DFT results

revPBE+D3(BJ) gives the K2NiF4-type barium orthoplumbate (001) surface (film thickness 20.1 Å) (remark: doubtful: it includes the strain energy of another functional's geometry) a γ_surf of 0.8 J m-2.
LDA gives a slab model of the (112̄0) surface of RbSrCO₃F (ca. 8 Å thick) a conduction band minimum below the vacuum level of 2.1 eV.
PET-OMAD-S (machine-learned potential) predicts that α-ZrSi (Pnma) has a volume per atom of 17 Å³ per atom. As measured, ZrSi (Pnma) has a volume of 17.41 Å³/atom (diffraction).
PBEsol gives NbP (I41md) a volume per atom of 16 Å³ per atom.
vdW-DF-C09 predicts that ZrMoS₄ (P6̄m2, no. 187) has an electronic density of states near the Fermi level (within about 0.4 eV) of 0.193 states/eV per atom.
r2SCAN+rVV10 gives Al substituting for Ni in NiZrF6 (Fm-3m) (1 in 4) a net magnetic moment of the simulation cell (spin only) of 5 μ_B and a largest local spin magnetic moment μ_spin of 1.515 μ_B.
PBE gives a Wᵢ× center in cubic tungstia (supercell size: 32 atoms) a max. displacement of host atoms of 0.122 angstrom.
PBE gives HfNi₂Si₂ (I4/mmm, no. 139) an electronic density of states near the Fermi level (within about 0.2 eV) of 0.544 states/eV per atom.
AM05 predicts that a two-dimensional structure of CoNiBr₄ (C2/m, no. 12) (layer number N = 1) (remark: doubtful: it includes the strain energy of another functional's geometry) has an enthalpy of formation of -0.3 eV/atom.
LDA (VWN) gives the rock-salt zirconium(III) nitride (110) surface (Fm3̄m, no. 225) (film thickness 6.5 Å) an electronic density of states near the Fermi level (within about 0.2 eV) of 0.496 states/eV per atom.
PBEsol gives a F_C center in a sheet of carbon (in-plane εxx = εyy = +3.2%, 1/32 substitution) (remark: doubtful) an electron work function of 4.7 eV.
LDA gives the dinickel boride (100) surface (I4/mcm, no. 140) (film thickness 7.5 Å) an electron work function of 4.7 eV.
LDA gives a Pb_In center in ScInAl₂N₄ (I4̄, no. 82) (1/4 substitution) (remark: doubtful) a net magnetic moment of the simulation cell (spin only) of 0.120 μ_B and a largest local spin magnetic moment μ_spin of 0.031 μ_B.
r2SCAN predicts that In4P3As (I-42m) has a lattice constant a of 5.958 angstrom and a c-axis lattice parameter of 11.89 angstrom.
PBEsol gives the dichromium carbide (101̄0) surface (P3̄m1, no. 164) (film thickness 4.9 Å) (remark: doubtful) a γ_surf of 3.2 J m-2.
PBE predicts that the YCuOTe (112̄0) surface (P3m1, no. 156) (film thickness 8.0 Å) has a mean NN distance of 2.276 angstrom, a film thickness t from the outermost nuclear positions of 7.846 angstrom and a closest atom–atom distance of 2.051 angstrom.